First-principles data

Within rev-vdW-DF2, tetragonal NiFeSe2 in P-4m2 (remark: not the ground state) is found to have a formation energy per atom of -0.26 eV atom⁻¹.
Ga4TeSe3 in P3m1 (at 4 GPa) was studied in PBE+D3(BJ), where its m_e* equals 0.29 m_e.
Within HSE06@PBE, rhombohedral InGaAl2O6 in R3 (uniaxial strain ε = -3% along [11-20]) is found to have a calculated minimum direct band gap of 4.538 eV.
Within PBE+D3(BJ), AlBP2 in P-6m2 is found to have a cell volume per atom of 15.4 Å³/atom.
An ultrathin sheet of SnSb2Te4 was studied in revPBE+D3 (remark: doubtful), where its directionally averaged hole effective mass (harmonic mean) equals 0.169 m_e.
Within DFT (LDA), trigonal ordered Cd0.5Zn0.5S in P3m1 (under biaxial strain of +1% in the (0001) plane) is found to have a calculated minimum direct band gap of 1.125 eV.
cubic CuIn in Pm-3m was studied in PBE+D3, where its calculated E_gap equals 0.00 eV.
tetragonal CdSnO2 in P4mm (pressurized to 0.5 GPa) was studied in rev-vdW-DF2, where its cell volume per atom equals 17.1 Å³/atom.
rhombohedral Pt2Ga3Sn in R3m was studied in optB88-vdW, where its cell volume per atom equals 20.1 Å³/atom.
Within PBE+D3(BJ), 2H-SnS2 (under biaxial strain of +1% in the (0001) plane) is found to have a cell volume per atom of 22.7 Å³/atom.
cubic C in Fd-3m was studied in MACE-MPA-0 (machine-learned potential) (remark: without LO-TO splitting), where its ω_max(Γ) equals 1161 1/cm. In the lab, C (Fd-3m) shows a highest zone-centre phonon of 1332 cm⁻¹ (diamond, single crystal, T2g, Raman).
CsCl-type TiFe was studied in LDA (VWN) (remark: doubtful), where its average DOS within approximately ±0.2 eV of the Fermi level equals 0.322 states/eV per atom.
Within PET-OMat-S (machine-learned potential), hexagonal NiB in P6_3/mmc (under biaxial strain of +3% in the (0001) plane) is found to have a strain-induced change in total energy of 16.14 meV atom⁻¹ and a direction-averaged in-plane stress σ_ip (positive for tension) of 9.824 GPa.
orthorhombic TiNbO4 in Pmma (uniaxial strain ε = -2.25% along [010]) was studied in DFT (r2SCAN), where its a equals 3.885 angstrom, its b-axis lattice constant equals 6.009 angstrom, its c equals 9.292 angstrom, its crystallographic density D_x equals 3.135 g/cm^3, its mean distance to the closest neighbouring atom equals 1.892 angstrom and its minimum distance from Nb to its nearest neighbors equals 1.843 angstrom.
orthorhombic Li2NiInF7 in Imma was studied in PBE+U, where its net spin moment equals 0.00 μB/atom.
Within DFT-PBE, Ag3AsS3 in R3c is found to have a cell volume per atom of 22.8 Å³/atom. Measurements on it find a volume of 20.83 Å³/atom (35 K, diffraction).